[DFT-PBEsol] ZrSi2O6 (P-31m): atomic volume = 9.5 Å3/atom
[DFT-r2SCAN] Au3Cr (#221): atomic volume = 17.1 Å3/atom
[rVV10] HfTe2 (#186), at a pressure of 4.5 GPa: atomic volume = 28.4 Å3/atom
[DFT-HSE06] L12 Al3Nb: atomic volume = 15.6 Å3/atom
[OFR2] AgBSe2 (I-42d): atomic volume = 18.9 Å3/atom
[DFT-r2SCAN] WSi5C6 (#156): atomic volume = 10.8 Å3/atom
[PET-OMAD-S (machine-learned potential)] Cs2Mg2Si2O7 (P-31m): atomic volume = 12.7 Å3/atom
[DFT (LDA)] CuIrLaCa (#156): atomic volume = 22.9 Å3/atom
[OFR2] ordered Ba0.5Ca0.5Cu2Si2N (#65): atomic volume = 15.5 Å3/atom
[HSEsol] Pb4CGe3 (#115): atomic volume = 27.2 Å3/atom
[WC] Y3Lu3Al2O2 (Fmmm): atomic volume = 19.8 Å3/atom
[GFN1-xTB (tight binding)] Ga8AsN7 (#156): atomic volume = 14.1 Å3/atom
[DFT (LDA)] Ni3PdIn4 (Im-3m): atomic volume = 15.0 Å3/atom
[MACE-MPA-0 (machine-learned potential)] shcherbinaite (V2O5), ε_biax = +0.5% in the (001) plane (remark: doubtful: it relaxed to a cell whose proportions differ from the given one's by over 8%): atomic volume = 14.4 Å3/atom; vs measured: unstrained V2O5 (Pmmn): volume = 12.65 Å³/atom (diffraction)
[TM] AlBN2 (#160), at a pressure of 4.5 GPa: atomic volume = 8.0 Å3/atom
[DFT-r2SCAN] CdSe (#136): atomic volume = 30.3 Å3/atom; vs measured: CdSe (P63mc): volume = 28.05 Å³/atom (diffraction)